- tetragonal Cu2MnI4 (No. 121): GGA-PBEsol highest phonon frequency at q = 0 for the cell used in the calculation 198.2 cm^-1, max. atomic spin moment ms 4.280 Bohr magnetons, hole conductivity effective mass (directional harmonic mean) 0.916 m_0
- rhombohedral RbYS2 (No. 166): HSE computed VBM–CBM gap 3.25 eV [expt.: RbYS2 (R-3m): optical gap 4.04 eV (at room temperature, from photoluminescence excitation spectra, on an Eu-doped single crystal)]
- monoclinic scandium orthoniobate (No. 15): MN12-SX computed VBM–CBM gap 5.17 eV [expt.: ScNbO4 (monoclinic wolframite-type, P2/c): band gap 4.8 eV (powder, UV-vis diffuse reflectance)]
- CaZnAl (P-62m): r²SCAN ρab (phonon-limited, 300 K) 24.06 micro-ohm cm, c-axis ρe-ph at 300 K 16.48 micro-ohm cm, total EPC strength λ 0.330, average distance an electron travels between collisions at 300 K 8.422 nm
- monoclinic Ga3AlPN3 (No. 6), uniaxial [100] strain of -0.8%: SevenNet-0 (machine-learned potential) strain energy 0.407 meV per atom, tension-positive uniaxial stress -1.188 GPa
- trigonal LaHfPd2Ga2 (No. 164): PBEsol+DMFT largest screened d-shell local moment in the paramagnetic phase 0.015 Bohr magnetons, largest instantaneous d-shell magnetic moment 0.803 Bohr magnetons, ratio of the quasiparticle effective mass to the band mass 1.008
- MnFeCoNi (I-4m2): HSE (remark: doubtful: it relaxed to a cell whose proportions differ from the given one's by over 8%) D(E) averaged from about 0.4 eV below to about 0.4 eV above EF 0.376 states/eV per atom, spin polarization near the Fermi level -42.02 %, max. atomic spin moment ms 3.917 Bohr magnetons, E_mix (ref. Mn2CoNi and Fe2CoNi, both I-4m2) -1.013 meV per atom
- Sc2Si3 (Imm2): LDA D(E) averaged from about 0.2 eV below to about 0.2 eV above EF 0.408 states/eV per atom
- orthorhombic B4AlSb3As2 (No. 44), uniaxial [001] strain of +2.25%: PET-MAD-S 1.6 (machine-learned potential) strain energy 3.831 meV per atom, tension-positive uniaxial stress 3.098 GPa
- trigonal magnesium tellurite molybdate (No. 149): LDA+U (remark: doubtful) electron effective mass m* 4.33 m_0
- NiSiGe (F-43m): GGA-PBEsol cell volume per atom 14.2 Å^3/atom
- MoN2 (P63/mmc), at 2.5 GPa: GGA-PBEsol computed Eg (direct) 1.336 eV
- cubic barium aluminum niobate (No. 225), uniaxial [111] strain of -2.4%: GGA-PBEsol minimum optical phonon frequency ω_min at the Γ point (imaginary modes negative) 133.1 cm^-1, relative permittivity εr (electronic contribution, averaged over directions) 4.958, orientationally averaged refractive index in the long-wavelength limit 2.227, birefringence (ne − no) -0.012
- monoclinic PdTeO3 (No. 11), -0.5% isotropic strain within the (001) plane: HSE computed VBM–CBM gap 1.99 eV
- NiAgBi4 (P4/mmm): OFR2 cell volume per atom 25.9 Å^3/atom
- 1T-tantalum(IV) selenide (No. 164): HSE06+D3(BJ) (remark: without LO-TO splitting) highest-frequency Γ mode without LO–TO splitting 289 cm^-1